DFT results

Compound	Symmetry	System	measured	Method	Remark	Result
Pt₂Ni₂AgRu₃	I4mm	-	-	LDA	-	DOS within ~0.2 eV of E_F 1.570 states/eV per atom
C₁₀H₁₀Cl₂CdN₆O₂	P-1	+2.4% biaxial strain in the (001) plane	-	HSE06+BSE	-	binding energy E_bind of the lowest momentum-direct exciton 2.483 eV
CdSr₂O₃	Immm	-	-	r²SCAN	-	volume per atom 15.7 Å³ per atom
CrPtPd6	P4/mmm	-	-	r²SCAN+SOC	-	magnetic moment per atom 0.30 μ_B/atom
LaRuSi₂	Cmcm	-	-	GGA-PBEsol	-	DOS within ~0.2 eV of E_F 0.461 states/eV per atom; modulus of rigidity (Hill average) 70.77 GPa; modulus of elasticity (Hill average) 178.2 GPa; ν_VRH 0.259; v_L (polycrystal) 5.747 km s⁻¹; polycrystalline transverse sound velocity 3.279 km s⁻¹
Co₂Cu₃In₅	P3m1	-	-	r²SCAN	doubtful: it includes the strain energy of another functional's geometry	heat of formation 0.29 eV atom⁻¹
AlBN₂	P3m1	+1.5% biaxial strain in the (0001) plane, other dimensions held	-	GGA-PBEsol	-	strain energy E_s 6.412 meV per atom; average in-plane stress (tensile positive) 8.363 GPa
RbPbRhF₆	F-43m	at 4 GPa	-	WC	-	hole effective mass m_h* harmonically averaged over directions 4.986 m₀
LaAu2Li2	I4/mmm	-	-	HSE	-	DOS within ~0.2 eV of E_F 0.438 states/eV per atom
KIrSe₂	R-3m	on the lattice of KIrS2	-	GGA-PBEsol	-	hole effective mass m_h* harmonically averaged over directions 0.661 m₀; modulus of rigidity (Hill average) 44.00 GPa; modulus of elasticity (Hill average) 116.8 GPa; C11 223.6 GPa; C12 93.55 GPa
Ti₃Cu₄	I4/mmm	+2.4% biaxial strain in the (001) plane	-	LDA	-	magnetic moment per atom 0.03 μ_B/atom
cubic spinel magnesium manganese(III) oxide	-	-	-	r²SCAN	-	heat of formation -2.32 eV atom⁻¹
Ni₅CoCu₄Bi₂	Cm	-	-	LDA	-	DOS within ~0.4 eV of E_F 0.883 states/eV per atom; spin polarization around the Fermi energy -33.20 %; maximum local spin moment 1.500 Bohr magnetons
Ga2PAs	P-4m2	-	GaP0.5As0.5 (alloy, F-43m): band gap = 2.05 eV	GLLB-SC	-	computed bandgap energy 1.88 eV
PbCd2ZnSe4	Cm	-	-	LDA	-	hole effective mass m_h* harmonically averaged over directions 0.584 m₀
TaPt₂Pd	Pmmn	-	-	r²SCAN	-	largest Ta–ligand distance in the first coordination shell 2.839 Å
Sc₄NiIn₃	P4/mmm	spins ferromagnetic	-	GGA-PBEsol	-	heat of formation -0.52 eV atom⁻¹
RbLiGeF6	P312	+2% biaxial strain in the (11-20) plane	-	r²SCAN	-	optical absorption threshold at 10 per micron 7.975 eV; spectral reflectance at 589 nm 2.504 %; n(589 nm) 1.376; extinction coefficient κ (λ = 589 nm) 0.000; n(193 nm) 1.468; extinction coefficient κ (λ = 193 nm) 0.000
YNi2Cd	P63/mmc	-	-	PET-OMat-S (machine-learned potential)	-	modulus of rigidity (Hill average) 31.69 GPa; modulus of elasticity (Hill average) 85.52 GPa; C11 138.2 GPa; C12 86.42 GPa; C13 69.63 GPa; C33 127.0 GPa
MnCu₄Hg₅	P4/mmm	-1.2% biaxial strain in the (001) plane	-	OFR2	-	magnetic moment per atom 0.40 μ_B/atom
CsClF₆	R-3m	-	-	GGA-PBEsol	-	wavenumber of the lowest-lying optical phonon at the Brillouin zone centre (negative if imaginary) 34.35 1/cm; optical absorption threshold at 10 per micron 3.336 eV; spectral reflectance at 589 nm 10.58 %; n(589 nm) 1.964; extinction coefficient κ (λ = 589 nm) 0.000
C₁₈H₄F₄N₄S₄	P-1	at 2 GPa	C18H4F4N4S4 (P-1) at ambient pressure: volume = 12.15 Å³/atom (93 K, diffraction)	PET-MAD-S 1.6+D3(BJ) (machine-learned potential)	-	volume per atom 10.8 Å³ per atom
LaPd2Zn2	I4/mmm	-	-	r²SCAN	-	D_calc 8.247 g/cm3; mean nearest-neighbor separation 2.688 Å; length of lattice vector a 4.120 Å; unit cell dimension c 11.45 Å; mean distance d_avg of the 5 nearest atoms from the Pd site 2.585 Å
Ti₂Ta₅	R-3m	-	-	EAM (force field)	-	volume per atom 17.9 Å³ per atom